Calculations on PrZnSbO (space group P4/nmm) (temperature: 300) with Boltzmann equation in PET-OMat, on a structure that the potential relaxed and DFT didn't yield an off-diagonal share of the lattice thermal conductivity at room temperature in an MLIP-based BTE calculation of 5.40 %, a Γ_4ph/Γ_total of heat-carrying modes (300 K, BTE, ML potential) of 7.8 %, a MFP below which phonons contribute 50% of κ_lat at room temperature (ML potential, BTE) of 6.9 nm, a lattice contribution to the a-axis thermal conductivity at room temperature (MLFF + BTE) of 3.08 W/(m·K), a bb component of the lattice thermal conductivity tensor at room temperature (BTE with MLIP force constants) of 3.08 W/(m·K) and a κL,c(300 K) from MLIP + phonon BTE of 0.78 W/(m·K).
Calculations on YVFe11 intermetallic (space group Imm2) with r2SCAN+DMFT at 600 K with a fixed double counting, paramagnetic, with an assumed rate for phonons yield a DMFT-calculated specific electrical resistance at 600 K of 92 μΩ·cm.
With r2SCAN+rVV10, we obtain for Cd2SnGeP4 (space group I-4) a modulus of rigidity (G) of 34 GPa and an elastic modulus (E) of 89 GPa.
Calculations on Cs2GeTe4 (space group Pnma) with DFT-r2SCAN yield a formation enthalpy of -0.72 eV per atom.
Calculations on ordered Ga0.5Al0.5Sb (space group P-4m2) with r2SCAN, of the electrons alone, at long wavelengths yield a birefringence magnitude of 0.003 and an optical index n of 3.517.
Calculations on Ba3Zn4 intermetallic (space group Immm) with a learned potential, harmonic, on a structure that the potential relaxed and DFT didn't yield a lowest zone-center optical phonon frequency (MLIP, imaginary shown as negative) of 41 cm-1, a MLIP highest zone-center phonon frequency without the non-analytical correction of 134 cm-1, a minimum phonon frequency over cell-doubling q-points with a machine-learned interatomic potential (negative values denote imaginary frequencies) of 19 cm-1, a most negative phonon frequency (MLIP, 0 if no imaginary modes) of 0 cm-1, a highest phonon frequency from a machine-learned interatomic potential of 144 cm-1 and an average vibrational frequency calculated with a machine-learned force field of 81 cm-1.
Calculations on a (110)-oriented surface of La3Sc2Ga3O12 garnet with DFT-r2SCAN (remark: perhaps lowered by a distortion) yield a γ_surf of 2.06 J/m^2.
Calculations on CuAlSeS (space group I2_12_12_1) (temperature: 600, carriers: holes, doping: 19) with DFT-r2SCAN yield a ratio of the maximum p-type power factor along the best axis to the worst-axis power factor at the same carrier concentration (AMSET, 600 K) of 1.5, a figure of merit zT at 600 K and optimal hole doping, using an assumed value of κl of 0.52, a hole deformation potential of 0.6 eV, an ion-clamped dielectric constant passed to AMSET of 6.5, a static permittivity entered in the AMSET transport calculation of 8.4 and a polar phonon effective energy ħω_eff of 46 meV.
Calculations on CoZnGa (space group Pmmm) with DFT-r2SCAN yield an average volume per atom of 14.7 Å³/atom.
Calculations on BiSc3(BO3)4 (space group R3) with G0W0 with spin-orbit coupling yield a computed electronic band gap of 5.38 eV.
With DFT-r2SCAN, we obtain for a (130)-oriented surface of zinc indium aluminum oxide ZnInAlO4 (space group Cmcm) a γ_surf of 1.35 J/m^2.
Calculations on a (001)-oriented surface of ordered Bi2Se1.5S1.5 (space group Pmc2_1) with r2SCAN+rVV10 yield a γ_surf of 0.29 J/m^2.
Calculations on the terbium magnesium titanium oxide Tb2MgTiO6 (space group P2_1/c) with r2SCANh, of the electrons alone, at long wavelengths yield a birefringence magnitude of 0.048 and an optical index n of 2.073.
Calculations on the yttrium hafnium arsenide Y3HfAs4 (space group Cmmm) with DFT-r2SCAN yield a net spin moment of 0.00 Bohr magnetons per atom.
Calculations on the hafnium gallium silicide Hf2GaSi (space group Amm2) with DFT-r2SCAN yield an e-ph-limited resistivity at room temperature, minimised over current direction of 11.79 μΩ·cm, an electrical resistivity anisotropy ratio (max/min) of 2.46, a phonon contribution to the resistivity at 77 K (Ziman formula, r2SCAN meta-GGA) of 3.08 μΩ·cm, a phonon-limited (1/ρ)(dρ/dT) at room temperature from r2SCAN of 0.367 % per K, a τ_Drude (300 K, r2SCAN) of 15.4 fs and a r2SCAN plasma frequency of 4.04 eV.
With r2SCAN+rVV10, we obtain for the rubidium mercury bromide RbHg2Br5 (space group P2_1/m) a lowest zone-center optical phonon frequency of 18 cm-1 and a highest optical phonon frequency for q → 0 including the nonanalytic term of 253 cm-1.
Calculations on α-MnMoO4 (temperature: 300) with Boltzmann equation in PET-OMat, on a structure that the potential relaxed and DFT didn't yield a mode-averaged relative phonon linewidth ⟨Γ/ω⟩ (MLFF + BTE, 300 K) of 8.48 %.
Calculations on the strontium hafnium nitride SrHf4N6 (space group Cmcm) with DFT-HSE06 yield an ω_max(Γ) in HSE06 without LO-TO splitting of 871 cm-1, an integrated molar absorption coefficient of the strongest IR line at the HSE06 level of 7232 km/mol per formula unit, a volume-normalized sum of all IR mode intensities calculated with HSE06 of 149.41 km/mol per Å³, a HSE06 IR intensity ratio I_max/ΣI of 34 % and a position of the strongest IR peak (HSE06) of 269 cm-1.
With DFT-r2SCAN, we obtain for the (0001) surface of HfMn6Ge6 (space group P6/mmm) a γ_surf of 1.54 J/m^2.
Calculations on Na4P2S6 (space group C2/m) with DFT-HSE06 yield a computed electronic band gap of 3.85 eV.
With DFT-HSE06, we obtain for the bismuth indium telluride BiInTe (space group P-3m1) a computed electronic band gap of 0.00 eV.
Calculations on Ti2V4O9 (space group P-3c1) (gap: own, wavelength: 1200, thickness: 50) with r2SCAN+U with independent particles and r2SCAN+U's gap, where absorption reaches 1 per μm yield a threshold energy hν for an absorption coefficient of 1 per micron of 0.99 eV.
With DFT-r2SCAN, we obtain for Li4ScPd3 intermetallic (space group Immm) a ρ of 5.37 g cm⁻³, a ΔE vs. competing phases of 16 meV atom⁻¹, a cohesive energy of 3.32 eV per atom and a density of states at the Fermi level of 0.31 per eV per atom.
With DFT-r2SCAN, we obtain for the calcium zirconium fluoride Ca2ZrF8 (space group P-42_1c) a modulus of rigidity (G) of 30 GPa and an elastic modulus (E) of 77 GPa.
When BiCuP2Se6 (P-31c) is measured, the band gap is 1.2 eV (powder, 295 K, diffuse reflectance). Calculations on BiCuP2Se6 (space group R-3) with r2SCAN+rVV10 yield a computed minimum direct band gap of 1.60 eV.
With DFT-r2SCAN, we obtain for a (10-11)-oriented surface of Mg6IrTl2 intermetallic (space group P-62m) a γ_surf of 0.80 J/m^2.
Calculations on double perovskite La2MnTiO6 with r2SCAN+U yield a modulus of rigidity (G) of 72 GPa and an elastic modulus (E) of 188 GPa.
Calculations on RbBe2(BO3)F2 (space group R32) with r2SCAN+rVV10 yield a net spin moment of 0.00 Bohr magnetons per atom.
With optB86b-vdW, we obtain for the indium selenide In3Se4 (space group R-3m) a net spin moment of 0.00 Bohr magnetons per atom.
With DFT-r2SCAN, we obtain for NaCaBi (space group P-62m) a ρ of 4.97 g cm⁻³, a ΔE vs. competing phases of -27 meV atom⁻¹ and a cohesive energy of 2.66 eV per atom.
With Boltzmann equation in r2SCAN, with Cd's mass set to 65.4, we obtain for CdZnTeSe (space group R3m) (temperature: 300, mass of: Cd, mass: 65.4) a wave-like tunneling fraction of the lattice thermal conductivity at room temperature from the Boltzmann transport equation in r2SCAN with the mass of one element altered of 1.00 %, a 4-phonon to total scattering rate ratio τ_4ph⁻¹/τ_tot⁻¹ for heat-carrying modes with one element's mass rescaled (phonon BTE, r2SCAN, 300 K) of 18.8 %, a phonon MFP at 50% κL accumulation at room temperature from the r2SCAN BTE with the atomic mass of one element modified of 89.7 nm, a lattice thermal conductivity along the a axis at room temperature from the Boltzmann transport equation in r2SCAN with the atomic mass of one element changed of 8.68 W/(m·K), a b-direction κph at room temperature from the Peierls–Boltzmann equation at the r²SCAN level, with one element assigned a different atomic mass of 8.68 W/(m·K) and a r²SCAN Boltzmann transport lattice thermal conductivity κ_lat along c at room temperature with an artificial mass for one element of 7.43 W/(m·K).
In the lab, Mo9Se11 (P63/m) shows a volume of 23.29 Å³/atom (293 K, diffraction). With DFT-r2SCAN, we obtain for Mo9Se11 (space group P63/m) an average volume per atom of 24.1 Å³/atom.